Calculated properties

MgHg3ZnTe5 (space group R3m), +2.4% uniaxial strain along [11-20] by vdW-DF3-opt1 (remark: doubtful: the gap is so narrow that the bands may be crossed or inverted) -> theoretical bandgap 0.02 eV
As1 Ga4 N3 (space group P3m1), +3% biaxial (10-10) strain at constant perpendicular cell length by HSE12 -> theoretical bandgap 0.00 eV
Hf1 Sc2 Se4 (space group Cmmm) by GGA-PBEsol -> DOS near EF (about ±0.2 eV) 0.465 states/eV per atom, Hill shear modulus 45.76 GPa, Hill-averaged Young's modulus 112.4 GPa, isotropic Poisson ratio (VRH) 0.229, longitudinal sound speed in the polycrystalline material 4.496 km/s, transverse elastic wave velocity in the polycrystal 2.667 km/s
skippenite (Bi2Se2Te) (space group R-3m) by DFT-LDA -> atomic volume 29.0 Å³/atom [experiment: volume = 29.43 Å³/atom (diffraction)]
Ge1 Ni1 Pd1 Si1 (space group Pmn21) by PET-OMat-S (machine-learned potential) -> atomic volume 14.4 Å³/atom
Ta5 Zn1 (space group P-62m) by GGA-PBEsol -> E_form 0.23 eV/atom
Mn3PtN antiperovskite by HSE (remark: not the ground state) -> DOS near EF (about ±0.2 eV) 0.497 states/eV per atom, spin polarization near EF -74.41 %, maximum local spin moment 3.761 Bohr magnetons
indium(I) sulfide (space group Cmcm), (001) plane strained biaxially by -4.5% by r²SCAN -> distance from S to its farthest first-shell neighbor 3.013 Å, strain perpendicular to the (001) plane 1.137 %
Mg1 S1 Se1 Zn1 (space group P63mc) by r²SCAN -> atomic volume 22.7 Å³/atom
ScZrIr2 (space group C2/m) by HISS -> atomic volume 17.0 Å³/atom
CsBeAs (space group C2/m) by evGW0@r²SCAN -> theoretical lowest direct bandgap 2.804 eV
InAl5P6 (space group R3), on the lattice of InGa5P6 by revM11 -> theoretical bandgap 7.01 eV
Ni8 Sn1 (space group I4/mmm), (001) plane strained biaxially by +3% by GGA-PBEsol -> atomic volume 11.5 Å³/atom
Al1 Ga1 O4 Pb1 (space group P4/nbm) by MACE-MPA-0 (machine-learned potential) -> wavenumber of the lowest-lying optical phonon at the Brillouin zone centre (negative if imaginary) -77.99 1/cm
hexagonal molybdenum ditelluride, uniaxial strain ∥ [0001]: +1% by rVV10 -> theoretical bandgap 0.73 eV [experiment: unstrained MoTe2 (2H, P63/mmc): band gap = 1.0 eV]
CaCu2SiS4 (space group I-42m) by PBEsol+U+D4 -> C13 65.07 GPa, C33 53.79 GPa, C44 25.87 GPa, isotropic Poisson ratio (VRH) 0.390, longitudinal sound speed in the polycrystalline material 4.851 km/s, transverse elastic wave velocity in the polycrystal 2.062 km/s
Co2Ga2Ge (space group P-3m1) by GGA-PBEsol -> bulk resistivity × MFP, basal plane 8.502 10⁻¹⁶ Ω m², ρλ along the c-axis 14.68 10⁻¹⁶ Ω m², isotropic Poisson ratio (VRH) 0.290, longitudinal sound speed in the polycrystalline material 5.704 km/s, transverse elastic wave velocity in the polycrystal 3.101 km/s, elastic Debye temperature θD 435.8 K
As1 Li1 Sr1 (space group P63/mmc) by GGA-PBEsol (remark: without LO-TO splitting) -> ω_max(Γ) 391 1/cm
Ag1 K1 O2 (space group C2/c) by SevenNet-l3i5+D3(BJ) (machine-learned potential) -> atomic volume 19.6 Å³/atom
B2 ruthenium aluminide, (110) plane strained biaxially by -1.5% by PET-MAD-S 1.6 (machine-learned potential) -> E(ε) − E(0) 7.676 meV/atom, average in-plane stress (tensile positive) -6.455 GPa
Al1 Cu1 (space group P6/mmm) by HSE -> atomic volume 15.2 Å³/atom [experiment: Al1 Cu1 (C2/m): volume = 14.03 Å³/atom (diffraction)]
Cu6 Mo1 Nb1 (space group P4/mmm), with the lattice vectors of NbMoAl6 by HSE -> magnetic moment per atom 0.12 μB/atom
Ag2 P4 Sn2 Sr3 (space group P-3m1) by r²SCAN -> DOS near EF (about ±0.4 eV) 0.232 states/eV per atom
Cs1 F6 Hg1 Na1 (space group P312) by SOGGA -> E_form -1.73 eV/atom